* rock-salt PbTe in Fm-3m, cubic, geometry: r2SCAN-rVV10: r²SCAN+rVV10 with independent particles and r²SCAN+rVV10's gap (remark: at long wavelengths) RI 4.82, linear birefringence 0.000; vs measured: refractive index = 5.7 (infrared)
* rhombohedral CrO2Pd in R-3m, rhombohedral: HSE06+D3 spin moment at the Cr site 2.40 μB; vs measured: ordered moment = 2.2 μB (delafossite, single crystal, for Cr, 2 K, single-crystal neutron diffraction)
* monoclinic Mo2S3 in P21/m, monoclinic: BEEF-vdW spin moment at the Mo site 0.00 μB
* dwornikite (NiSO4·H2O): BLYP length of lattice vector a 6.873 Å, lattice constant b 7.887 Å, lattice constant c 7.606 Å, ∠(a, c) 115.82 deg; vs measured: a = 6.829, b = 7.605, c = 7.463 Å (monoclinic kieserite type (alpha), single crystal, 293 K, C2/c setting, single-crystal XRD, on the paper's own axes)
* α-quartz-type AsGaO4: HSE06 C33 87.7 GPa, C44 30.9 GPa, C66 18.2 GPa; vs measured: C33 = 103.5 GPa (single crystal, Brillouin spectroscopy), C44 = 30.7 GPa (single crystal, Brillouin spectroscopy), C66 = 19.2 GPa (experiment quoted from Cambon et al.)
* orthorhombic LiMnO4P in Pnma, orthorhombic: revPBE+D3 (remark: D3 may have made this false) theoretical energy band gap 2.60 eV
* Heusler Ru2MnSi in Fm-3m: PBE0 E_f -0.65 eV atom⁻¹
* chalcopyrite AgAlS2 in I-42d, tetragonal: HSEsol theoretical energy band gap 3.08 eV; vs measured: band gap = 3.19 eV (single crystal, 300 K, thermoreflectance)
* CdI2-type GeI2 in P-3m1, trigonal: r²SCAN volume 37.7 Å³ per atom; vs measured: GeI2 (P-6m2): volume = 32.94 Å³/atom (diffraction)
* monoclinic ordered Ba0.6Sr0.4TiO3 in C2/m, monoclinic, at the r2SCAN geometry: DD-RSH-CAM with spin-orbit coupling theoretical smallest valence-to-conduction band separation at the same k-point 4.25 eV; vs measured: Ba0.6Sr0.4TiO3 (alloy, Pm-3m): smallest direct gap = 3.55 eV (film, optical transmission)
* sillenite Bi12O20Ti: MS2 E_f -1.39 eV atom⁻¹
* epsilon-FeSi in P213, cubic: PBE+D3 K0 238 GPa; vs measured: bulk modulus = 172 GPa (B20, powder, X-ray diffraction in multianvil apparatus)
* cubic O2U: r²SCANh volume 13.6 Å³ per atom; vs measured: volume = 13.63 Å³/atom (diffraction)
* cubic perovskite BaO3Zr: PBE0 K0 166 GPa
* Ba2Cu3O4Cl2 in I4/mmm: r²SCANh theoretical smallest valence-to-conduction band separation at the same k-point 2.39 eV
* chalcopyrite CuGaTe2 in I-42d: r²SCAN+rVV10 length of lattice vector a 6.002 Å, lattice constant c 11.954 Å; vs measured: a = 6.013, c = 11.92 Å (chalcopyrite)